Ga6ZrMg in No. 123, Hg-on-Ga substitution (site 2 of 2), sublattice concentration 1/24 by r²SCAN => lattice parameter along the a axis 5.870 Å, cell parameter along the c axis 4.040 Å, average distance from the impurity site to the 12 nearest atoms 2.955 Å, relative change in volume per atom 1.056 %
HgCu2SbS4 in Fmm2 by r²SCAN => lattice parameter along the a axis 7.925 Å, b lattice parameter 7.933 Å, cell parameter along the c axis 11.20 Å, ρ_calc 5.451 g/cm³, mean nearest-neighbour distance 2.366 Å, Hg–neighbour distance averaged over the 4 closest atoms 2.579 Å
haydeeite (MgH6Cu3O6Cl2) by HSE06 => lattice parameter along the a axis 6.274 Å, cell parameter along the c axis 5.806 Å [experiment: a = 6.273, c = 5.747 Å (293 K, diffraction)]
CuLi2AsS4 in No. 121, Cl-on-S substitution, sublattice concentration 1/20 by HSE06 => lattice parameter along the a axis 5.333 Å, cell parameter along the c axis 11.09 Å, average distance from the impurity site to the 4 nearest atoms 2.486 Å, relative change in volume per atom 1.481 %
Ga2PtHf2 in No. 12, Zr-on-Hf substitution (10-fold site), sublattice concentration 1/12 by r²SCAN => lattice parameter along the a axis 10.06 Å, b lattice parameter 4.082 Å, cell parameter along the c axis 9.658 Å, average distance from the impurity site to the 10 nearest atoms 2.991 Å, relative change in volume per atom 0.220 %
Al3Ag5 in No. 8 by r²SCAN => lattice parameter along the a axis 5.735 Å, b lattice parameter 5.735 Å, cell parameter along the c axis 8.549 Å
GaIn5N6 in No. 8, O-on-N substitution (site 6 of 6), doped with 16.7% oxygen by r²SCAN => lattice parameter along the a axis 12.96 Å, b lattice parameter 3.504 Å, cell parameter along the c axis 8.271 Å, average distance from the impurity site to the 4 nearest atoms 2.176 Å, relative change in volume per atom 1.979 %
Pd2Co4Fe2Mn in No. 156 by GGA-PBEsol => lattice parameter along the a axis 2.552 Å, cell parameter along the c axis 18.55 Å
AgAuSc, thin (110)-oriented layer, ≈7-Å-thick layer by GGA-PBEsol => lattice parameter along the a axis 4.958 Å, b lattice parameter 8.732 Å, mean nearest-neighbour distance 2.810 Å, height difference Δz between the highest and lowest atoms 5.007 Å
Bi2NbCaO8 in No. 65 by r²SCAN => lattice parameter along the a axis 6.919 Å, b lattice parameter 7.103 Å, cell parameter along the c axis 6.763 Å, ρ_calc 6.783 g/cm³, mean nearest-neighbour distance 2.067 Å, minimum atomic pair distance r_min 1.963 Å
Al2Co5Ir in No. 38 by r²SCAN => lattice parameter along the a axis 4.211 Å, b lattice parameter 5.001 Å, cell parameter along the c axis 9.060 Å
Hf4SSe6Te in No. 156, I-on-Se substitution (site 6 of 6), sublattice concentration 1/24 by r²SCAN+D3(BJ) => lattice parameter along the a axis 3.760 Å, cell parameter along the c axis 25.21 Å, average distance from the impurity site to the 3 nearest atoms 2.953 Å, relative change in volume per atom 0.846 %
InBiTe3 in No. 2 by r²SCAN+D3(BJ) => lattice parameter along the a axis 4.389 Å, b lattice parameter 8.660 Å, cell parameter along the c axis 10.89 Å
K2NbCl2Br4 in C2/m by r²SCAN => lattice parameter along the a axis 12.27 Å, b lattice parameter 7.434 Å, cell parameter along the c axis 7.545 Å, ρ_calc 3.425 g/cm³, mean nearest-neighbour distance 2.666 Å, β (conventional cell) 127.7 °
Al5GaN3P3 in No. 156, Te-on-P substitution (next to 4 Al), sublattice concentration 1/12 by r²SCAN => lattice parameter along the a axis 3.508 Å, cell parameter along the c axis 17.19 Å, average distance from the impurity site to the 4 nearest atoms 2.562 Å, relative change in volume per atom 2.025 %
In2AuNi, thin (11-20)-oriented layer, ≈8-Å-thick layer by GGA-PBEsol => lattice parameter along the a axis 5.170 Å, b lattice parameter 7.194 Å, mean nearest-neighbour distance 2.570 Å, height difference Δz between the highest and lowest atoms 6.118 Å
RhNb in No. 11 by r²SCAN => lattice parameter along the a axis 2.823 Å, b lattice parameter 4.606 Å, cell parameter along the c axis 4.906 Å, ρ_calc 10.27 g/cm³, mean nearest-neighbour distance 2.612 Å, β (conventional cell) 96.65 °
Ni3ErSi2 in No. 191 by GGA-PBEsol => lattice parameter along the a axis 5.070 Å, cell parameter along the c axis 3.618 Å, ρ_calc 8.236 g/cm³, mean nearest-neighbour distance 2.427 Å, Er–neighbour distance averaged over the 18 closest atoms 3.052 Å
Ti2LaKO6 in No. 38, Se-on-O substitution (site 3 of 3), sublattice concentration 1/24 by GGA-PBEsol => lattice parameter along the a axis 8.117 Å, b lattice parameter 5.509 Å, cell parameter along the c axis 5.524 Å, average distance from the impurity site to the 2 nearest atoms 2.396 Å, relative change in volume per atom 4.940 %
MoW3C4 in No. 187 by r²SCAN => lattice parameter along the a axis 2.912 Å, cell parameter along the c axis 11.33 Å, ρ_calc 13.89 g/cm³, mean nearest-neighbour distance 2.197 Å, minimum atomic pair distance r_min 2.195 Å
LiNbO3-type ZnSnO3 in R3c by GGA-PBEsol => lattice parameter along the a axis 5.273 Å, cell parameter along the c axis 13.99 Å, ρ_calc 6.862 g/cm³, mean nearest-neighbour distance 2.008 Å, Sn–neighbour distance averaged over the 6 closest atoms 2.076 Å [experiment: a = 5.262, c = 14.003 Å (powder)]
Zn2MgO3 in No. 9 by HSE06 => lattice parameter along the a axis 5.590 Å, b lattice parameter 9.675 Å, cell parameter along the c axis 5.600 Å, ρ_calc 4.727 g/cm³, mean nearest-neighbour distance 1.970 Å, β (conventional cell) 109.6 °
Hf5S8 in No. 166, Se-on-S substitution (3-fold site), sublattice concentration 1/16 by r²SCAN => lattice parameter along the a axis 7.182 Å, cell parameter along the c axis 17.75 Å, average distance from the impurity site to the 3 nearest atoms 2.636 Å, relative change in volume per atom 0.479 %
Zn8S3Se3Te2 in No. 156, Sb-on-Te substitution (site 1 of 2), sublattice concentration 1/6 by r²SCAN => lattice parameter along the a axis 3.997 Å, cell parameter along the c axis 26.44 Å, average distance from the impurity site to the 4 nearest atoms 2.550 Å, relative change in volume per atom -0.257 %
GaAuPt6 in No. 123, Li-on-Au substitution, sublattice concentration 1/4 by r²SCAN => lattice parameter along the a axis 3.941 Å, cell parameter along the c axis 7.828 Å, average distance from the impurity site to the 12 nearest atoms 2.766 Å, relative change in volume per atom -1.103 %
Sc3Ru2Pt in P-3m1, Al substituting for Pt, 1 in 6 by r²SCAN => lattice parameter along the a axis 4.555 Å, cell parameter along the c axis 11.14 Å, average distance from the impurity site to the 14 nearest atoms 2.988 Å, relative change in volume per atom 0.580 %
Mo4Se5Te3 in No. 6, S-on-Te substitution (site 2 of 3), sublattice concentration 1/6 by r²SCAN+D3(BJ) => lattice parameter along the a axis 5.816 Å, b lattice parameter 3.362 Å, cell parameter along the c axis 13.47 Å, average distance from the impurity site to the 3 nearest atoms 2.410 Å, relative change in volume per atom -1.967 %
SnVS2Se2 in No. 164 by r²SCAN+D3(BJ) => lattice parameter along the a axis 3.551 Å, cell parameter along the c axis 11.99 Å
Ga2Se2Te in No. 109, Ti-on-Ga substitution, sublattice concentration 1/16 by r²SCAN => lattice parameter along the a axis 7.363 Å, cell parameter along the c axis 10.85 Å, average distance from the impurity site to the 4 nearest atoms 2.543 Å, relative change in volume per atom 0.789 %
Pt2B in No. 194, Li-on-Pt substitution, sublattice concentration 1/16 by r²SCAN => lattice parameter along the a axis 2.935 Å, cell parameter along the c axis 10.27 Å, average distance from the impurity site to the 3 nearest atoms 2.448 Å, relative change in volume per atom -0.114 %
VTiO4 in No. 51 by GGA-PBEsol => lattice parameter along the a axis 3.784 Å, b lattice parameter 3.704 Å, cell parameter along the c axis 9.366 Å, ρ_calc 4.119 g/cm³, mean nearest-neighbour distance 1.898 Å, minimum atomic pair distance r_min 1.881 Å
ZnAu2Sc in No. 225 by r²SCAN => lattice parameter along the a axis 6.526 Å, ρ_calc 12.05 g/cm³, mean nearest-neighbour distance 2.826 Å, minimum atomic pair distance r_min 2.826 Å